DFT results

crystal & space group & system & method & result & measured \\
\hline
MoPt4Ni3 & I4/mmm & pressure: 6 GPa & DFT-r2SCAN & lattice constant a 3.812 Å; lattice constant c 14.62 Å; density 16.46 g/cm³; mean distance to the nearest neighbour 2.615 Å; shortest distance from Pt to its first shell of neighbours 2.601 Å; longest distance from Pt to its first shell of neighbours 2.696 Å & - \\
Cu5SnSi & P4/mmm & - & DFT-r2SCAN & lattice constant a 3.980 Å; lattice constant c 6.141 Å; density 7.929 g/cm³; mean distance to the nearest neighbour 2.455 Å & - \\
RuPt2Ni2Al5 & P4mm & - & DFT-PBEsol & lattice constant a 2.998 Å; lattice constant c 14.53 Å; density 9.457 g/cm³; mean distance to the nearest neighbour 2.539 Å & - \\
Eu2BiSb2 & Immm & uniaxial strain ∥ [010]: +1% & DFT-PBEsol & lattice constant a 4.379 Å; lattice constant b 7.756 Å; lattice constant c 8.780 Å; density 8.424 g/cm³; mean distance to the nearest neighbour 3.196 Å; shortest distance from Bi to its first shell of neighbours 3.193 Å & - \\
Zr2AgNi3In2 & P-4m2 & uniaxial strain ∥ [001]: -1.5% & DFT-r2SCAN & lattice constant a 4.516 Å; lattice constant c 6.412 Å; density 8.837 g/cm³; mean distance to the nearest neighbour 2.734 Å; shortest distance from Ni to its first shell of neighbours 2.698 Å; longest distance from Ni to its first shell of neighbours 3.206 Å & - \\
titanium monosilicide (TiSi) & Cmmm & uniaxial strain ∥ [001]: +0.5% & DFT-r2SCAN & lattice constant a 3.648 Å; lattice constant b 4.127 Å; lattice constant c 3.824 Å; density 4.381 g/cm³; mean distance to the nearest neighbour 2.643 Å; shortest distance from Si to its first shell of neighbours 2.643 Å & unstrained TiSi (Pnma): density = 4.21 g/cm³ (X-ray) \\
Cs2LiMnH6 & P-3m1 & - & DFT-PBEsol & lattice constant a 6.092 Å; lattice constant c 4.890 Å; density 3.526 g/cm³; mean distance to the nearest neighbour 1.979 Å & - \\
HfCoNiSi3 & R3m & +1.5% isotropic strain within the (0001) plane & DFT-r2SCAN & lattice constant a 3.920 Å; lattice constant c 19.78 Å; density 7.202 g/cm³; mean distance to the nearest neighbour 2.354 Å; shortest distance from Co to its first shell of neighbours 2.331 Å; longest distance from Co to its first shell of neighbours 2.522 Å & - \\
Zr2CrWTa4C8 & P-1 & +3% isotropic strain within the (001) plane & DFT-r2SCAN & lattice constant a 5.659 Å; lattice constant b 6.526 Å; lattice constant c 6.309 Å; density 10.93 g/cm³; mean distance to the nearest neighbour 2.207 Å; shortest distance from Ta to its first shell of neighbours 2.158 Å & - \\
hexagonal GST-147 & - & - & r2SCAN+rVV10 & lattice constant a 4.275 Å; lattice constant c 24.09 Å; density 6.326 g/cm³; mean distance to the nearest neighbour 3.010 Å; shortest distance from Te to its first shell of neighbours 2.983 Å; longest distance from Te to its first shell of neighbours 3.178 Å & a = 4.23, c = 23.82 Å (trigonal layered 147 phase, single crystal, 300 K, powder XRD), density = 6.503 g/cm³ (trigonal, calculated from lattice parameters) \\
CsCoS2 & Immm & -2.25% isotropic strain within the (100) plane & DFT-r2SCAN & lattice constant a 5.431 Å; lattice constant b 7.018 Å; lattice constant c 11.86 Å; density 3.761 g/cm³; mean distance to the nearest neighbour 2.524 Å; shortest distance from Co to its first shell of neighbours 2.206 Å & - \\
Sr2SnI6 & R-3m & at 2 GPa & HSE06+D3 & lattice constant a 4.551 Å; lattice constant c 60.23 Å; density 4.865 g/cm³; mean distance to the nearest neighbour 3.197 Å; shortest distance from I to its first shell of neighbours 3.161 Å; longest distance from I to its first shell of neighbours 3.215 Å & - \\
C12H12N2S2 & P-1 & pressure: 3 GPa & HSE06+D3 & lattice constant a 6.396 Å; lattice constant b 6.910 Å; lattice constant c 6.959 Å; density 1.659 g/cm³; mean distance to the nearest neighbour 1.186 Å; mean distance from the S site to its first shell of neighbours 1.744 Å & - \\
WPd2NiGe2 & P-4m2 & at 6 GPa & DFT-r2SCAN & lattice constant a 3.593 Å; lattice constant c 6.710 Å; density 11.51 g/cm³; mean distance to the nearest neighbour 2.466 Å; shortest distance from Ni to its first shell of neighbours 2.526 Å; longest distance from Ni to its first shell of neighbours 2.541 Å & - \\
LiIr2AgO6 & R3 & +1% uniaxial strain along [11-20] & DFT-PBEsol & lattice constant a 5.289 Å; lattice constant c 13.01 Å; density 9.347 g/cm³; mean distance to the nearest neighbour 1.983 Å; shortest distance from O to its first shell of neighbours 1.963 Å; longest distance from O to its first shell of neighbours 2.103 Å & - \\
V3FeCo4 & I4/mmm & pressure: 7.5 GPa & DFT-PBEsol & lattice constant a 3.499 Å; lattice constant c 13.84 Å; density 8.712 g/cm³; mean distance to the nearest neighbour 2.436 Å; shortest distance from Co to its first shell of neighbours 2.427 Å; longest distance from Co to its first shell of neighbours 2.525 Å & - \\
UPtSn & P-62m & - & DFT-PBEsol & lattice constant a 7.301 Å; lattice constant c 4.144 Å; density 14.37 g/cm³; mean distance to the nearest neighbour 2.854 Å & - \\
Nd2AlNO3 & I4mm & - & DFT-PBEsol & lattice constant a 3.676 Å; lattice constant c 12.30 Å; density 7.544 g/cm³; mean distance to the nearest neighbour 2.036 Å & a = 3.704, c = 12.505 Å (tetragonal), density = 7.23 g/cm³ (tetragonal, X-ray density from lattice parameters) \\
Sb2Te3 & R-3c & +2% uniaxial strain along [1-100] & DFT-r2SCAN & lattice constant a 7.758 Å; density 5.684 g/cm³ & unstrained Sb2Te3 (tetradymite, R-3m): density = 6.44 g/cm³ \\
C14H12N2O4 & P-1 & - & r2SCAN+D3(BJ) & lattice constant a 3.767 Å; lattice constant b 8.806 Å; lattice constant c 9.586 Å; density 1.542 g/cm³; mean distance to the nearest neighbour 1.133 Å & a = 3.875, b = 8.906, c = 10.016 Å (on the paper's own axes) \\
Rb2ZnGeSe4 & P4/nbm & - & DFT-HSE06 & lattice constant a 8.360 Å; lattice constant c 6.667 Å; density 4.453 g/cm³; mean distance to the nearest neighbour 2.638 Å & - \\
NbMoSe4 & P-3m1 & uniaxial strain ∥ [11-20]: -1% & r2SCAN+D3(BJ) & lattice constant a 3.378 Å; lattice constant c 25.83 Å; density 6.609 g/cm³; mean distance to the nearest neighbour 2.556 Å; shortest distance from Mo to its first shell of neighbours 2.536 Å; longest distance from Mo to its first shell of neighbours 2.546 Å & - \\
Ga2Al2B3N7 & Imm2 & - & DFT-r2SCAN & lattice constant a 2.850 Å; lattice constant b 2.855 Å; lattice constant c 29.54 Å; density 4.476 g/cm³; mean distance to the nearest neighbour 1.743 Å & - \\
V4CoNi3Si4 & Pmm2 & pressure: 6 GPa & DFT-r2SCAN & lattice constant a 3.766 Å; lattice constant b 3.770 Å; lattice constant c 10.97 Å; density 5.878 g/cm³; mean distance to the nearest neighbour 2.288 Å; shortest distance from V to its first shell of neighbours 2.268 Å & - \\